Computed values

crystal  space group  case  method  remark  result  lab value
trigonal Ca6Sb3Br2Cl  #157  -  LAK  -  calculated lowest direct band-gap energy E_dir 1.809 eV  -
hexagonal titanium arsenide (TiAs)  #194  -1.5% uniaxial strain parallel to [1-100]  DFT (LDA)  -  calculated bandgap 0.00 eV  -
hexagonal titanium dioxide (TiO2)  #180  -4.5% (11-20) biaxial strain  GFN1-xTB (tight binding)  -  atomic volume 16.4 A^3/atom  unstrained TiO2 (P42/mnm): volume 10.39 Å³/atom (diffraction)
monoclinic zirconium trisulfide (ZrS3)  #11  -1% (001) biaxial strain  MACE-MPA-0+D3(BJ) (machine-learned potential)  -  E_strained − E_unstrained 1.756 meV/atom; ⟨σ∥⟩ (tension positive) -1.377 GPa  -
tetragonal InLaN2  #123  -  DFT-PBEsol  -  mean density of states in a window of roughly ±0.2 eV centred on EF 0.342 states/eV per atom; average electron speed at the Fermi level 3.031 10⁵ m/s  -
hexagonal NiMnP  #189  -  DFT-PBEsol  -  magnetic moment per atom 0.77 μB/atom  -
InGaPAs  P3m1  -  DFT-PBEsol  -  atomic volume 24.0 A^3/atom  -
rhombohedral NbLi3Te3S  #160  -  DFT-PBE  without LO-TO splitting  highest Γ-point phonon frequency 442 cm-1  -
WMoO6  Pmm2  +1.5% uniaxial strain along [100]  DFT-PBE  -  unit cell dimension a 3.836 Å; b lattice parameter 7.497 Å; unit cell dimension c 4.038 Å; density 5.374 g/cm³; average nearest-neighbor distance ⟨dNN⟩ 1.821 Å; shortest W nearest-neighbour distance 1.749 Å  -
trigonal zinc sulfide (ZnS)  #156  -  DFT-PBE  -  hole eff. mass (directional harmonic avg.) 0.382 m_0  ZnS (phase not stated): hole mass 0.59 m_e
tetragonal Zn2SSe  #115  -  DFT-PBEsol  -  calculated lowest direct band-gap energy E_dir 1.350 eV  -
SnSi3  P-4m2  on the lattice of Si3Ge  DFT-PBEsol  without LO-TO splitting  highest Γ-point phonon frequency 532 cm-1  -
tetragonal ZnGeO2  #129  using the SnGeO2 cell parameters  rev-vdW-DF2  -  me* 0.52 m_0  -
InSbSe3  R3m  -0.75% biaxial strain in the (0001) plane  PBEsol+D3  doubtful  me* 0.20 m_0  -
monoclinic GST (Ge2Sb2Te5)  #8  +3% (001) biaxial strain  DFT-PBEsol  -  ⟨σ∥⟩ (tension positive) 2.678 GPa  -
cubic Pt5Hf  #216  at 10 GPa  DFT (LDA)  -  mean density of states in a window of roughly ±0.2 eV centred on EF 0.529 states/eV per atom  -
trigonal AlInScN3  #156  +2% (0001) biaxial strain  PET-OMat-S (machine-learned potential)  -  E_strained − E_unstrained 11.83 meV/atom; ⟨σ∥⟩ (tension positive) 8.439 GPa  -
BaSrHf2O6  R3m  -  DFT-r2SCAN  doubtful  hole eff. mass (directional harmonic avg.) 1.294 m_0  -
orthorhombic Ti3ZrS8  #21  -1.5% (001) biaxial strain  DFT-PBE  -  atomic volume 20.9 A^3/atom  -
hexagonal CdAu  #187  -  DFT-PBE  doubtful  average electron speed at the Fermi level 11.98 10⁵ m/s  -
orthorhombic SnCdSSe  #38  at 6 GPa  DFT-r2SCAN  -  atomic volume 21.9 A^3/atom  -
tetragonal CuPbPF  #123  -  PET-MAD-S 1.6 (machine-learned potential)  without LO-TO splitting  highest Γ-point phonon frequency 363 cm-1  -
AuInI4  C2/m  at 3 GPa  PBE+D3(BJ)  -  longest I–X distance (X = first-shell neighbor) 3.020 Å; relative volume change -10.84 %  -
hexagonal GaTiP  #189  -  MACE-MPA-0 (machine-learned potential)  -  formation energy from the elements -0.55 eV atom⁻¹  -